Computed values

When Ba₅AgZn₄ (space group P4/mmm, no. 123) is calculated with PET-MAD-S 1.6 (machine-learned potential), the elastic constant C44 is 14.26 GPa, the Poisson's ratio (Hill average) is 0.274, the longitudinal speed of sound in a polycrystal is 2.932 km/s, the transverse speed of sound in a polycrystal is 1.635 km/s and the elastic Debye temperature is 167.8 K. We ran LDA on Pb₂TeSe (space group P4/mmm, no. 123) and found that its density of states within about 0.2 eV of the Fermi level is 0.718 states/eV per atom. We ran r2SCAN on CuAg₆Bi₂ (space group P-62m, no. 189) and found that its density is 10.24 g/cm³, its mean distance to the nearest neighbour is 2.747 Å, its lattice constant a is 8.056 Å, its lattice constant c is 3.256 Å and its mean distance from the Bi site to its 9 nearest neighbours is 3.102 Å. We ran r²SCAN+D3(BJ) on C₄H₁₁NO₂ (space group P2₁/c, no. 14) (remark: doubtful: two programs disagree under rVV10) and found that its lattice constant a is 5.959 Å and its lattice constant b is 10.58 Å. When it is measured, a = 6.086 Å (single crystal, 200 K, single-crystal X-ray diffraction, on the paper's own axes). When NiSiP₂ (space group P-4m2, no. 115) ((001) in-plane biaxial strain of -1%) is calculated with HSE06, the density of states within about 0.2 eV of the Fermi level is 0.221 states/eV per atom and the mean Fermi velocity is 7.765 10⁵ m/s. When MgZnPb (space group P6₃/mmc, no. 194) is calculated with HSEsol, the density of states within about 0.2 eV of the Fermi level is 0.408 states/eV per atom. When CoPt₇ (space group I4/mmm, no. 139) is calculated with EAM (force field), the shear modulus (Hill average) is 72.91 GPa, the Young's modulus (Hill average) is 201.6 GPa, the elastic constant C11 is 359.3 GPa, the elastic constant C12 is 253.2 GPa, the elastic constant C13 is 250.6 GPa and the elastic constant C33 is 344.0 GPa. We ran PBEsol on Zr2CrHf2Mn (space group Cmcm) (on the lattice of Zr2CrTi2Mn) and found that its elastic Debye temperature is 252.4 K. When Mg₅OSe₄ (space group Immm, no. 71) is calculated with MACE-MPA-0 (machine-learned potential), the formation energy is -1.4 eV/atom. When ScGa₃Al₃N₇ (space group Cm, no. 8) (uniaxial strain ∥ [010]: -1.5%) is calculated with MACE-MPA-0 (machine-learned potential), the volume is 12 Å³/atom. When ZrVMo₂N₄ (space group P3m1, no. 156) is calculated with PET-MAD-S 1.6 (machine-learned potential), the bulk modulus is 282 GPa. When Zn₃P₂O₈ (space group P-1, no. 2) is calculated with HSE06, the volume is 11 Å³/atom. Measurements on Zn3P2O8 (C2/c) find a volume of 12.80 Å³/atom (diffraction). When Sr2AgHgBi2 (space group P3m1) (+1.5% biaxial strain in the (0001) plane) is calculated with PBEsol, the density of states within about 0.4 eV of the Fermi level is 0.338 states/eV per atom, the energy relative to the unstrained cell is 2.151 meV/atom and the mean in-plane stress, positive in tension is 0.601 GPa. When COSe (space group R3m, no. 160) (at 2 gigapascals) is calculated with r²SCAN+D3(BJ) (remark: doubtful), the mean electron effective mass is 1.31 m_e. We ran PBEsol on BaVNiP₂ (space group I-4m2, no. 119) ((001) in-plane biaxial strain of +2%) and found that its lattice constant a is 3.939 Å, its lattice constant c is 12.26 Å, its density is 5.392 g/cm³, its mean distance to the nearest neighbour is 2.515 Å, its shortest distance from Ba to its first shell of neighbours is 3.353 Å and its longest distance from Ba to its first shell of neighbours is 3.939 Å. We ran B1WC on SnS₂ (space group R-3m, no. 166) (uniaxial strain ∥ [1-100]: -2.4%) and found that its calculated smallest direct gap is 2.285 eV. Experimentally, unstrained SnS2 (P-3m1) has a smallest direct gap of 2.88 eV (optical measurement). We ran PBEsol on CdH2F4 (space group Fddd) and found that its lowest optical phonon at the zone centre (negative if imaginary) is 49.03 cm⁻¹, its mean electronic relative permittivity is 2.339 and its long-wavelength refractive index (mean over directions) is 1.529. We ran HSE06 on PdSiS₂Te (space group C2/m, no. 12) and found that its calculated smallest direct gap is 2.107 eV. When Nb₂C (space group P-3m1, no. 164) (+2% biaxial (11-20) strain at constant perpendicular cell length) is calculated with HSE06, the density of states within about 0.2 eV of the Fermi level is 0.221 states/eV per atom, the mean Fermi velocity is 3.487 10⁵ m/s, the energy relative to the unstrained cell is 18.80 meV/atom and the mean in-plane stress, positive in tension is 10.47 GPa. We ran DSH on BaZrSn₂O₇ (space group C2, no. 5) and found that its calculated smallest direct gap is 5.720 eV. When Sc3BiTe2 (space group Immm) is calculated with r2SCAN, the lattice constant a is 4.197 Å, the lattice constant b is 5.937 Å, the lattice constant c is 12.58 Å, the density is 6.345 g/cm³ and the mean distance to the nearest neighbour is 2.966 Å. When Ga₇AlTe₈ (space group P3m1, no. 156) (same cell size and shape as Ga₇AlSe₈) is calculated with r²SCAN+D3(BJ), the elastic constant C33 is 119.1 GPa, the elastic constant C44 is 26.39 GPa and the Poisson's ratio (Hill average) is 0.298. When C16H10ZnN4O2 (space group P-1) (+2.4% uniaxial strain along [100]) is calculated with SevenNet-l3i5+D3(BJ) (machine-learned potential), the energy relative to the unstrained cell is 0.071 meV/atom and the uniaxial stress, positive in tension is 0.102 GPa. We ran HSE06 on Cs₂ReF₆ (space group P-3m1, no. 164) and found that its largest spin moment on one atom is 1.529 μB.